Simulation summary

Experiment gives CrO3 (Ama2) a cohesive energy of 1733.6 kJ/mol (298.15 K, atomisation enthalpy at 298 K). Experiment gives CrO3 (orthorhombic, Ama2) a density of 2.81 g/cm³. According to r2SCAN+rVV10, rhombohedral CrO₃ (R3, no. 146) has a crystallographic density Dx of 2.72 g/cm3, an E_hull (compound itself excluded from the hull) of 158 meV per atom and an E_coh of 4.61 eV atom⁻¹.
Experiment gives Fe3Ge (P63/mmc) a volume of 12.21 Å³/atom (diffraction). According to r²SCAN, Fe3Ge (I4/mmm) has a volume per atom of 12 Å3/atom.